Simulation summary

rubidium copper vanadium oxide RbCuVO$_{4}$ (space group P31c); r2SCAN; maximum spin magnetic moment on a single atom: 0.640 Bohr magnetons
calcium ruthenium oxide Ca$_{2}$RuO$_{4}$ (space group I4/mmm); PBE (remark: doubtful); maximum spin magnetic moment on a single atom: 0.191 Bohr magnetons; vs measured: Ca2RuO4 (S-Pbca (insulating)): ordered moment = 1.3 μB (for Ru, neutron powder diffraction)
ReTi2WS8 (space group P-6m2, no. 187), (0001) plane strained biaxially by +0.8%; PBE+D3(BJ) (remark: doubtful); maximum spin magnetic moment on a single atom: 0.333 Bohr magnetons
manganese telluride MnTe (space group Cmc2$_{1}$); WC; maximum spin magnetic moment on a single atom: 4.383 Bohr magnetons; vs measured: MnTe (NiAs type, P63/mmc): ordered moment = 5 μB (for Mn)
cesium rubidium vanadium oxide CsRbVO$_{3}$ (space group Cmce); r2SCAN; maximum spin magnetic moment on a single atom: 0.840 Bohr magnetons
CoF2 (space group P42/mnm); HSE06; maximum spin magnetic moment on a single atom: 2.789 Bohr magnetons; vs measured: ordered moment = 2.57 μB (for Co, at a low temperature)
manganese ruthenium oxide Mn$_{2}$RuO$_{4}$ (space group Cmce); r2SCAN; maximum spin magnetic moment on a single atom: 4.490 Bohr magnetons
Co2Mn2O7 (space group Fdd2); r2SCAN; maximum spin magnetic moment on a single atom: 2.640 Bohr magnetons
H$_{12}$CuSnN$_{2}$O$_{6}$ (space group P$\bar{1}$), +3% biaxial strain in the (100) plane; PBEsol+D3(BJ); maximum spin magnetic moment on a single atom: 0.590 Bohr magnetons
cesium manganese hafnium fluoride CsMnHfF$_{7}$ (space group Cmcm); r2SCAN; maximum spin magnetic moment on a single atom: 4.650 Bohr magnetons
Mn$_{2}$Ge$_{2}$O$_{7}$ (space group C2/m); r2SCAN; maximum spin magnetic moment on a single atom: 3.790 Bohr magnetons
Pb2FeBiO6 (space group P4/mmm); LAK; maximum spin magnetic moment on a single atom: 3.860 Bohr magnetons
tantalum zirconium titanium oxide TaZr$_{2}$TiO$_{8}$ (space group C2/m); PBEsol; maximum spin magnetic moment on a single atom: 0.498 Bohr magnetons
manganese iron phosphide Mn$_{3}$FeP$_{8}$ (space group P2/m); PBE; maximum spin magnetic moment on a single atom: 1.040 Bohr magnetons
lanthanum manganese aluminum oxide La$_{2}$MnAlO$_{6}$ (space group P4/mmm), at 12 GPa; PBE (remark: doubtful); maximum spin magnetic moment on a single atom: 2.755 Bohr magnetons
Sr2HfRuO6 (space group C2/m, #12); HSEsol; maximum spin magnetic moment on a single atom: 1.208 Bohr magnetons
manganese chromium titanium oxide MnCrTi$_{2}$O$_{6}$ (space group R3); PBEsol (remark: not the ground state); maximum spin magnetic moment on a single atom: 4.081 Bohr magnetons
chromium niobium oxide CrNbO$_{4}$ (space group Cmcm), on the lattice of CrVO4; r2SCAN; maximum spin magnetic moment on a single atom: 2.829 Bohr magnetons
layered perovskite K$_{2}$NiF$_{4}$; LDA; maximum spin magnetic moment on a single atom: 1.671 Bohr magnetons; vs measured: ordered moment = 2 μB (K2NiF4 type, for Ni)
gadolinium scandium oxide GdScO$_{3}$ (space group Pnma), -0.8% uniaxial strain along [010]; PBEsol; maximum spin magnetic moment on a single atom: 6.782 Bohr magnetons; E(ε) − E(0): 0.515 meV/atom; uniaxial stress (tension positive): -1.484 GPa
Sr2FeO3Cl (space group P4/nmm), +1.5% uniaxial strain along [110]; PBEsol; maximum spin magnetic moment on a single atom: 3.508 Bohr magnetons; E(ε) − E(0): 1.501 meV/atom; uniaxial stress (tension positive): 2.368 GPa; vs measured: unstrained Sr2FeO3Cl (P4/nmm): ordered moment = 3.929 μB (for Fe, 4 K, neutron powder diffraction)
manganese selenide MnSe (space group R$\bar{3}$m), -1% biaxial strain in the (0001) plane; HSE06; maximum spin magnetic moment on a single atom: 4.441 Bohr magnetons
rhodochrosite (MnCO3) (space group R-3c, No. 167); r2SCAN; maximum spin magnetic moment on a single atom: 4.563 Bohr magnetons; vs measured: ordered moment = 5 μB (calcite, for Mn)
sodium lanthanum manganese oxide NaLaMn$_{2}$O$_{6}$ (space group P4/mmm), -0.8% uniaxial strain along [110]; PBEsol (remark: not the ground state); maximum spin magnetic moment on a single atom: 2.623 Bohr magnetons; E(ε) − E(0): 0.634 meV/atom; uniaxial stress (tension positive): -2.181 GPa